r2SCAN meta-GGA predicts that the (100) surface of Nd2Ta3Si4 (P21/c) has a vacuum work function of 3.90 eV. r2SCAN meta-GGA gives the (3-2-12) surface of LiCu6 (R-3) a vacuum work function of 4.11 eV. r2SCAN meta-GGA gives Sc2AsSe (I41/amd) a V/N of 20.4 Å³/atom. r2SCAN meta-GGA predicts that NaSrHfSbO6 (F-43m) has a net magnetization of 0.00 Bohr magnetons per atom. r2SCAN meta-GGA gives Pd₃B (Pnma) a V/N of 12.7 Å³/atom. In experiments on Pd3B (Pnma), the volume is 12.49 Å³/atom (diffraction). r2SCAN meta-GGA predicts that GeSi3O8 (P3221) has an electronic contribution to the dielectric constant of 2.50, a lowest optical phonon frequency at Γ of 64 1/cm and a highest zone-centre vibrational frequency including the LO shift of 1202 1/cm. r2SCAN meta-GGA gives the (10-1) Ga₂AlAsSe₃ surface (Cm) a surface formation energy of 0.52 J/m2. AMSET (on r²SCAN's bands) gives Nb3SBr4Cl3 (P3m1) (wavelength: 355, thickness: 2000, diameter: 50, bias: 3, gap: HSE06, bands: semilocal) an electron mobility in the photodiode of 3.2 cm²/(V s) and a hole mobility in the photodiode of 1.7 cm²/(V s). r2SCAN meta-GGA gives SnTa₂Se₄ (Imm2) a V/N of 23.9 Å³/atom. r2SCAN meta-GGA gives Zr₃Fe₈Sn (R3m) a volumetric mass density of 7.84 g/cc, an energy relative to the most stable decomposition products of 36 meV atom⁻¹, a crystal binding energy relative to isolated atoms of 4.99 eV/atom and a Fermi-level density of states of 0.37 per eV per atom. r²SCAN+rVV10 gives Li₂Zn₂W₂O₉ (P-3c1) a shear modulus of 47 GPa and a modulus of elasticity of 123 GPa. r2SCAN meta-GGA gives Ho₃CoO₆ (R-3) a pressure coefficient of the highest zone-center phonon frequency of 4.99 cm⁻¹ per GPa, a Grüneisen constant of the highest-wavenumber vibration at the Brillouin zone centre of 1.29, a pressure derivative of the highest Raman-active phonon frequency of 4.99 cm⁻¹ per GPa, a minimum Grüneisen parameter of zone-center modes above 50 cm⁻¹ of -0.35, a B (hydrostatic compression) of 160 GPa and an ω_max(Γ) without LO-TO splitting of 622 1/cm. r2SCAN meta-GGA predicts that Ruddlesden-Popper Ba₂ZrO₄ has a formation energy from the elements of -3.38 eV/atom. r²SCAN+rVV10 predicts that Ba4Bi2I (I-42d) has a V/N of 42.3 Å³/atom. PBE0 gives BaY₂Si₃O₁₀ (P2₁/m) a calculated energy gap of 7.41 eV. r²SCAN+rVV10 predicts that La₃B₂N₄ (Immm) has a formation energy from the elements of -1.57 eV/atom. revTPSS predicts that CrFe3B2 (Fmm2) has a net magnetization of 0.00 Bohr magnetons per atom. r2SCAN meta-GGA gives Sc2MgGa2 (P4/mbm) an electron-phonon resistivity at 300 K of 41.3 μΩ-cm. r²SCAN+U gives barium cuprate (Cmcm) a B_0 of 89 GPa. Measurements on BaCuO2 (Im-3m) find a bulk modulus of 114 GPa. r2SCAN meta-GGA gives the (12-38) Sc₄ZnAl₃ surface (R-3m) a vacuum work function of 3.59 eV. r2SCAN meta-GGA predicts that AgBTe₂ (I-42d) has a net magnetization of 0.00 Bohr magnetons per atom. G₀W₀@r²SCAN predicts that Fe2P-type Pt₂Ge has a τ_e at 2 eV (G₀W₀) of 19.1 fs, a λ_IMFP of electrons at an energy of 2 eV (G0W0) of 11.1 nm, a λ_IMFP of electrons at an energy of 5 eV (G0W0) of 2.1 nm, a τ_h at 2 eV (G₀W₀) of 13.3 fs and a hole IMFP at 2 eV (G0W0) of 1.5 nm. r²SCAN+rVV10 predicts that GeAs₂O₅ (Pnma) has a calculated energy gap of 2.01 eV. r²SCAN, for the best-conducting or the mean polarisation predicts that PrZnSn (P63/mmc) (remark: above a zero of ε1 at 0.44 eV that is too damped to count) has a lowest plasmon energy ħω_p (highest-conductivity or averaged polarization) of 13.01 eV. r2SCAN meta-GGA gives Cd₂Mn₃O₈ (C2/m) (remark: with a line 81% as strong at 492 cm⁻¹) a wavenumber of the strongest IR band of 414 1/cm. r2SCAN meta-GGA gives Mn3Sn(PO4)4 (Pm) a first peak position above the first inflection point of 0.8 eV. r²SCAN+rVV10 gives Ba₂GeTe₂S₂ (P2₁/m) a V/N of 31.8 Å³/atom. r²SCAN+U gives Ca₃MnO₄ (C2/m) a formation energy from the elements of -2.94 eV/atom. r2SCAN meta-GGA predicts that the (213) surface of NdZnGa3 (I4mm) has a surface formation energy of 1.01 J/m2. r2SCAN meta-GGA gives Sm₂ReO₅ (P4/n) (remark: 4f moments left out) a net magnetization of 0.00 Bohr magnetons per atom. r2SCAN meta-GGA gives Y₂Ir₅P₂ (P4/mmm) a shear modulus of 119 GPa and a modulus of elasticity of 298 GPa. r2SCAN meta-GGA gives MnFe₃Si₄ (R3) a formation energy from the elements of -0.28 eV/atom.